First-principles data

At the PET-OMat-S (machine-learned potential) level, TiMnRh₂ in P4/mmm, no. 123 (remark: not the ground state) shows a mean atomic volume of 14.4 A^3/atom.
At the TASK level, C3S2 in Cmce shows an electron effective mass m* of 1.39 m0.
At the GGA-PBEsol level, Nb₆MgPd₃ in Amm2, no. 38 shows a minimum optical phonon frequency ω_min at the Γ point (imaginary modes negative) of 45.50 cm-1.
According to HSE06+D3(BJ), C₆H₄BCl₃N₂Se in C2/m, no. 12 (P = 4.5 GPa) (remark: doubtful) has a hole eff. mass (directional harmonic avg.) of 1.651 m0.
At the AM05 level, LaAu₂Li₂ in I4/mmm, no. 139 (biaxially strained by +1.6% in the (001) plane) shows a computed band gap of 0.00 eV.
According to OFR2, CaYB₂S₆ in R3̄, no. 148 (remark: doubtful: the average over energy may be far from the value at the Fermi level itself, and can even change the other way) has an average DOS within approximately ±0.2 eV of the Fermi level of 0.712 states/eV per atom.
According to PET-MAD-S 1.6 (machine-learned potential), K2CdSiSe4 in I-42m (remark: doubtful: the cell is unstable against strain in DFT) has a compression modulus of 29 GPa.
According to GGA-PBEsol, BaSrSbI in R3m, no. 160 (remark: doubtful) has a static dielectric constant ε_0 of 13.3.
At the GW (G0W0@HSE06) level, Pb₃S₂Te in P3̄m1, no. 164 shows a computed minimum direct energy gap of 0.879 eV.
At the GGA-PBEsol level, α-tungstia in P4/ncc, no. 130 (remark: doubtful: the cell's symmetry or starting geometry may have kept it from a lower structure) shows a length of lattice vector a of 5.337 Å, a cell parameter along the c axis of 7.828 Å, a crystal density of 6.907 g cm⁻³ and a ⟨d_NN⟩ of 1.837 Å. In the lab, WO3 (P4/ncc) shows a = 5.288, c = 7.863 Å (diffraction). In the lab, WO3 (monoclinic, P21/c) shows a density of 7.2 g/cm³.
According to GGA-PBEsol, MgCd₂Zn₃S₆ in P3m1, no. 156 (P3m1 ordered phase, 29% dissimilar pairs) has an E − E(P3m1 order, 14% unlike pairs) of 1.406 meV/atom.
At the MACE-MPA-0 (machine-learned potential) level, NaCl (common salt) in R3m, no. 160 shows a compression modulus of 19 GPa. Experiment gives NaCl (Fm-3m) a bulk modulus of 24.1 GPa.